DFT results

At the r2SCAN meta-GGA level, molybdenum phosphide [P-6m2, #187] (+2.4% uniaxial deformation along [1-100], cell otherwise fixed) (remark: without LO-TO splitting) shows a top zone-centre optical mode of 399 cm-1. Measurements on unstrained MoP (P-6m2) find a highest zone-centre phonon of 409 cm⁻¹ (single crystal, Raman at room temperature). According to DFT-LDA, TaSn3S5Se3 [Pm, #6] has a N(E) within ~0.4 eV of E_F of 0.181 states/eV per atom.